Crystal  Space group  System  measured  Method  Remark  Result
(100)-oriented KLaO$_4$Ti surface  P4/nmm, no. 129  5.7 Å thin film  -  PBEsol  -  surface energy γ 0.95 J/m^2
Sr2LaRuO6  R-3  neutral La-on-Sr antisite, 30-atom cell  -  r2SCAN  not the ground state  cell spin magnetic moment 8 μB; max. atomic spin moment m$_s$ 1.527 μB
AlAs$_3$Ga$_2$  P-4m2, no. 115  point defect $\mathrm{v_{As}}^{0}$ (site 3 of 3), vs. pure elements, 24 atoms/cell  -  PBEsol  -  formation energy 2.82 eV
CdCu$_2$  I4/mmm, no. 139  -  -  PBE  -  calculated energy gap 0.00 eV
indium monotelluride (InTe)  -  thin film exposing the (001) face, thickness ~9 Å, Zn replacing the outermost In atoms  -  PBE  -  average nearest-neighbour interatomic distance 2.857 Å; thickness excluding van der Waals radii 5.941 Å; separation between a replacement atom and the closest atom in the rest of the thin film 2.743 Å
NiPtRu$_2$  Pmmm, no. 47  -  -  MACE-MPA-0 (machine-learned potential)  -  wavenumber of the lowest-lying optical phonon at the Brillouin zone centre (negative if imaginary) 117.4 cm⁻¹
Sb$_2$SnTe$_4$  -  point defect $\mathrm{In_{Sn}}$ in a sheet, substitution level 1/4  -  LDA  -  a-axis lattice constant 4.264 Å; thickness excluding van der Waals radii 10.94 Å; average distance from the dopant site to its 6 nearest neighbors 3.055 Å; ΔA$_{atom}$/A$_{atom}$ 0.017 %
(001)-oriented rutile magnesium fluoride surface  -  6.2 Å thin film  -  WC  -  ionisation energy 8.31 eV
AgAl  P3m1, no. 156  -  -  PBEsol  -  density of states within about 0.4 eV of the Fermi energy 0.329 states/eV per atom
Sr2ZrSnO6  P4/mbm  (100) surface, 5.8 Å film  -  rev-vdW-DF2  -  calculated smallest direct gap 2.712 eV
α-SnSe  Pnma  -  SnSe (Fm-3m): volume = 27.27 Å³/atom (diffraction)  rev-vdW-DF2  -  mean atomic volume 27.2 Å³ per atom
S$_5$SeZn$_6$  P1, no. 1  point defect $\mathrm{v_{Zn}}^{0}$ (site 4 of 6), 24 atoms/cell  -  LDA  -  calculated max. energy gap near E$_F$ 1.512 eV; calculated energy separation between the highest filled and lowest empty states 0.000 eV
ordered Ge$_{0.5}$SiSn$_{0.5}$C  P3m1, no. 156  point defect $\mathrm{v_{Ge}}^{0}$, 24 atoms/cell  -  r2SCAN  -  density of states within about 0.4 eV of the Fermi energy 0.197 states/eV per atom
YB4  P4/mbm  -  a = 7.11, c = 4.019 Å (tetragonal)  LDA  -  a-axis lattice constant 7.013 Å; lattice constant c 3.960 Å
MgBe2As2  P-3m1  (11-20) surface, 3.8 Å film  -  r2SCAN  -  EA 3.30 eV
(11-20)-oriented ordered GaP$_{0.2}$As$_{0.4}$Sb$_{0.4}$ surface  R3m, no. 160  8.2 Å thin film  -  PBEsol  -  EA 4.05 eV
(10-11)-oriented rhombohedral aluminium carbide surface  -  5.8 Å thin film  -  PBEsol  doubtful: it includes the strain energy of another functional's geometry  surface energy γ 1.75 J/m^2
molybdenum (Mo)  -  thin film exposing the (111) face, thickness ~10 Å, W replacing the outermost Mo atoms  -  r2SCAN  -  calculated energy gap 0.00 eV
ordered In$_{0.75}$Ga$_{0.25}$Te$_{0.5}$Se$_{0.5}$  P3m1, no. 156  point defect $\mathrm{I_{Te}}$ (next to 3 Ga), substitution level 1/8  -  PBE+D3  doubtful: it includes the strain energy of another functional's geometry  ΔE$_{sub}$ 0.42 eV
Au5Sb  R32  neutral Au vacancy (next to 9 Au and 3 Sb), 24-atom cell, Sb-rich  -  PET-OMAD-S (machine-learned potential)  -  formation energy 0.33 eV
Cr3Ga  Pm-3n  Ge substituting for Ga, 25% Ge  -  PBEsol  -  density of states within about 0.4 eV of the Fermi energy 0.680 states/eV per atom
CNbTa  P3m1, no. 156  point defect $\mathrm{v_{Nb}}^{0}$, vs. pure elements, 27 atoms/cell  -  PBE  -  formation energy 4.79 eV
AlGaO$_6$Te  P-42$_1$m, no. 113  -  -  PBE  -  elastic tensor component C$_{13}$ 127.0 GPa; elastic tensor component C$_{33}$ 425.6 GPa; elastic tensor component C$_{44}$ 113.8 GPa
CuI$_4$Na$_3$  P-43m, no. 215  -  -  PBE  -  ΔE$_f$ -1.03 eV per atom
titania (TiO$_2$)  P3$_1$21, no. 152  point defect $\mathrm{Nb_{Ti}}$, substitution level 1/9  -  PBEsol  -  ΔE$_{sub}$ 2.03 eV
SnSSe  Cm  -  -  PBE+D3(BJ)  -  calculated smallest direct gap 0.924 eV
aluminum antimonide (AlSb)  P3m1, no. 156  (0001) biaxial strain, ε$_∥$ = -0.75%  -  PBEsol  -  a-axis lattice constant 4.317 Å; lattice constant c 7.185 Å
AsIn$_4$NP$_2$  R3m, no. 160  point defect $\mathrm{v_{In}}^{0}$ (next to 1 N), 32 atoms/cell  -  PBEsol  -  calculated energy separation between the highest filled and lowest empty states 0.000 eV
tantalum monocarbide (TaC)  P6$_3$/mmc, no. 194  point defect $\mathrm{v_{Ta}}^{0}$, carbon-rich, 32 atoms/cell  -  PBE  -  formation energy 3.24 eV
ordered Hf$_{0.75}$Ti$_{0.25}$SSe  P3m1, no. 156  point defect $\mathrm{v_{Se}}^{0}$ (site 1 of 4), vs. pure elements, 48 atoms/cell  -  PBEsol  doubtful: it includes the strain energy of another functional's geometry  formation energy 3.40 eV
Ga5P2As3  Imm2  -  -  MACE-MPA-0 (machine-learned potential)  -  ΔE$_f$ -0.39 eV per atom
ScGaAl2N4  Pm  O substituting for N (next to 1 Al, 2 Ga and 1 Sc), under +1.6% of biaxial strain in the (001) plane ({10-10} on the underlying hexagonal axes), 12.5% O  -  PBE  doubtful  cell spin magnetic moment 0.196 μB; max. atomic spin moment m$_s$ 0.037 μB